DFT results

(10$\bar{1}$0)-oriented hexagonal gallium nitride surface, 11.0 Å thick | vdW-DF2 | electron affinity: 4.31 eV; vs experiment: electron affinity 4.06 eV ((10-10) face, scanning tunnelling spectroscopy in vacuum)